Simulation summary

r²SCAN gives CuIn₂SnO₆ (P6̄m2) (-0.5% biaxial strain parallel to (0001)) a magnetic moment of 0.12 μB/atom.
r²SCAN predicts that Si₃GeN₄SeO (P1) (-0.75% biaxial strain parallel to (100)) has a volume of 12.9 Å³ per atom.
GGA-PBEsol gives AuAsO₂ (R3̄m) a ρ_calc of 8.867 g/cm3, a mean distance to the closest neighbouring atom of 2.073 Å, a lattice constant a of 3.235 Å, a unit cell dimension c of 18.84 Å and an average distance from the As site to its 6 nearest neighbors of 2.167 Å.
WC predicts that double perovskite Ba₂CaOsO₆ (at 3 GPa) has a DOS within ~0.2 eV of E_F of 0.533 states/eV per atom, a spin polarization ratio near the Fermi energy of 51.45 % and a maximum site-projected spin moment of 0.864 Bohr magnetons.
WC predicts that Ba2SrTi3O9 (Pm) (-2.4% biaxial strain in the (001) plane) has a direction-averaged hole mass m_h (harmonic mean) of 1.237 m₀.
PET-OMat-S (machine-learned potential) predicts that PdRuSi2 (P21/m) has a lowest ω_opt(Γ) (< 0 if imaginary) of 106.4 cm-1.
PET-OMAD-S+D3(BJ) (machine-learned potential) gives Hg₃S₂Se (C2) a G_VRH of 18.55 GPa and a polycrystalline Young's modulus (Hill) of 48.27 GPa.
PBE+SOC predicts that NbW2CN2 (P-6m2) (-2.4% biaxial strain in the (0001) plane, other dimensions held) has a DOS within ~0.2 eV of E_F of 0.267 states/eV per atom.
GGA-PBEsol predicts that ZrTiSi₄ (F222) has a ρ_calc of 4.608 g/cm3, a mean distance to the closest neighbouring atom of 2.589 Å, a lattice constant a of 4.926 Å, a unit-cell edge length b of 8.423 Å, a unit cell dimension c of 8.735 Å and an average distance from the Zr site to its 10 nearest neighbors of 2.746 Å.
DFT-LDA predicts that BaSrO₂ (Imma) (P1̄ ordering) has a volume of 18.5 Å³ per atom.
r²SCAN gives Nb2O5 (Pbam) a theoretical lowest direct band-gap energy E_dir of 3.025 eV. When Nb2O5 (orthorhombic, Pbam) is measured, the band gap is 3.5 eV.
rigid-ion Morse (force field) gives rutile SnO₂ (P4₂/mnm) (at 4 GPa) a volume of 11.8 Å³ per atom. When SnO2 (P42/mnm) at ambient pressure is measured, the volume is 11.97 Å³/atom (diffraction).
rev-vdW-DF2 gives Sn3Si2C3 (P3m1) a volume of 16.7 Å³ per atom.
rev-vdW-DF2 predicts that Sn₃SeO₆ (P1̄) (under biaxial strain of +1.6% in the (001) plane, other dimensions fixed) (remark: doubtful) has a direction-averaged hole mass m_h (harmonic mean) of 2.423 m₀.
PBE+D3(BJ) predicts that rhombohedral Sb (R3̄m) (remark: doubtful) has a DOS within ~0.2 eV of E_F of 0.074 states/eV per atom.
PET-MAD-S 1.6 (machine-learned potential) predicts that SnSiGe₂ (I4̄2d) (uniaxial strain ε = +2% along [001]) has a lowest ω_opt(Γ) (< 0 if imaginary) of 72.25 cm-1.
GW (G0W0 from PBE) gives galena (PbS) (Fm3̄m) (+0.5% biaxial strain parallel to (001)) a theoretical lowest direct band-gap energy E_dir of 0.850 eV. As measured, unstrained PbS (rocksalt, Fm-3m) has a smallest direct gap of 0.41 eV (300 K).
PBE+U gives Y₂Fe₂O₅ (Pbam) a maximum site-projected spin moment of 3.690 Bohr magnetons.
GGA-PBE gives MnRu3 (P4/mmm) (remark: doubtful) a DOS within ~0.2 eV of E_F of 1.318 states/eV per atom and a Fermi-surface average of v_F of 4.274 10⁵ m/s.
PBE+D3(BJ) predicts that SrI₂ (Fm3̄m) (+3% biaxial strain parallel to (001)) has a volume of 43.8 Å³ per atom. As measured, unstrained SrI2 (Pbca) has a volume of 41.18 Å³/atom (diffraction).
GGA-PBEsol predicts that ZrSe₂ (P2₁/c) has a lowest ω_opt(Γ) (< 0 if imaginary) of 51.07 cm-1.
rigid-ion Morse (force field) gives BaSrZr2O6 (I-42m) a compression modulus of 158 GPa.
PW91 gives Mn₃Co₃AsP₂ (P6̄2m) (applied [11̄00]–[112̄0] shear of +6.75%) (remark: doubtful: it includes the strain energy of another functional's geometry) an E_strain of 14.37 meV/atom.
PET-OMat-S (machine-learned potential) predicts that La₂LuAlO₆ (C2/m) (uniaxial strain ε = -2.4% along [010]) has an E_strain of 4.976 meV/atom and a uniaxial normal stress (compression negative) of -5.168 GPa.
SevenNet-l3i5 (machine-learned potential) predicts that SrAl₂SnO₆ (P4/mmm) has a formation energy from the elements of -2.25 eV per atom.
GGA-PBEsol predicts that TiNbO4 (P-4m2) (on the lattice of AlNbO4) has a mean distance to the closest neighbouring atom of 1.942 Å and an average distance from the Ti site to its 4 nearest neighbors of 1.941 Å.
GGA-PBE gives Na₂HgO₂ (I4/mmm) (applied [100]–[001] shear of +2.4%) a mean distance to the closest neighbouring atom of 2.150 Å, a minimum first-shell distance around Hg of 2.011 Å and a longest Hg bond length in the first coordination shell of 2.011 Å.
SevenNet-0+D3(BJ) (machine-learned potential) predicts that ZnSnP₂ (Pmn2₁) has an energy relative to the ordered I4̄2d structure of 51.73 meV/atom.
MACE-MPA-0 (machine-learned potential) predicts that Si2N2O (Cmc21) (+2% biaxial strain in the (001) plane) has an E_strain of 10.57 meV/atom and a ⟨σ_∥⟩ (tension positive) of 6.945 GPa.
LAK predicts that alpha′-Ag₃In (Pm3̄m) has a lowest ω_opt(Γ) (< 0 if imaginary) of 94.78 cm-1.
rVV10 gives a sheet of GeSb2Se2Te2 (+2% uniaxial strain in its plane, at right angles to a shortest lattice vector) a theoretical E_g of 0.26 eV.
GGA-PBE gives Ti₄Ta₃VC₈ (C2/m) (uniaxial strain ε = -2.4% along [001]) an E_strain of 9.603 meV/atom and a uniaxial normal stress (compression negative) of -11.91 GPa.